How well do first-principles methods describe C2H5O6P (P21/c)?

Volume
- calculated, r2SCAN+rVV10: 9.44 Å³/atom
- measured: 10.19 Å³/atom (diffraction)